Computed values

Crystal; Space group; Case; Method; V/N [Å³/atom]; experimental value
PdAu3; I4/mmm; +0.75% uniaxial strain along [001]; DFT (r2SCAN); 17; -
Pb2RuTaO6; Pmm2; -; rev-vdW-DF2; 13; -
NaMoO3; R-3c; -0.5% biaxial strain in the (0001) plane; DFT-PBEsol; 11; -
tetragonal germania; -; -; DFT-PBE; 10; volume 9.23 Å³/atom (diffraction)